compound	space group	system	method	remark	result	expt.
orthorhombic Ba2BiO6Ta	Pmm2	-	vdW-DF-C09	doubtful	mh* (harmonic average over directions) 1.032 m_0	-
tetragonal CoF2	P4_2/mnm	-	DFT-PBE	-	largest atomic spin magnetic moment 2.589 μ_B	ordered moment 2.57 μB (for Co, at a low temperature)
orthorhombic Hf2O6PbSr	Pmm2	-	DFT-PBEsol	-	mean atomic volume 14 Å3/atom	-
orthorhombic AuCuSn2	Pnnm	+2% uniaxial strain along [010]	MACE-MPA-0 (machine-learned potential)	-	mean atomic volume 22 Å3/atom	-
monoclinic Ga2InN3	Cm	+3% biaxial strain in the (001) plane	HSE06@PBE	-	calculated minimum direct band gap 1.707 eV	-
anti-NiAs-type NNb	-	started as P63/mmc	DFT-PBEsol	-	mass density 8.516 g/cm3; average distance from each atom to its closest neighbor 2.193 Å; cell length a 2.958 Å; cell parameter along the c axis 5.504 Å; shortest interatomic distance involving Nb 2.193 Å	a = 2.968, c = 5.549 Å (δ', anti-NiAs type, 298 K); NNb (phase not stated): density 8.4 g/cm³ (298 K)
hexagonal LaPt5	P6/mmm	+1.6% uniaxial strain along [1-100]	optB88-vdW	-	calculated energy band gap 0.0 eV	unstrained LaPt5 (CaCu5 type, P6/mmm): band gap 0 eV (a metal, no gap)
tetragonal AlBN2	P-4m2	+2% biaxial strain in the (100) plane	DFT-PBE	-	CBM effective mass 0.42 m_0	-